First-principles data

crystal	space group	system	functional	volume [Å³ per atom]	measured
rocksalt barium sulfide	-	(110)-plane biaxial strain: -2.4%	revTPSS	32.0	unstrained BaS (Fm-3m): volume = 32.58 Å³/atom (diffraction)
TaCo2Al	P4/mmm	-	LDA	12.1	-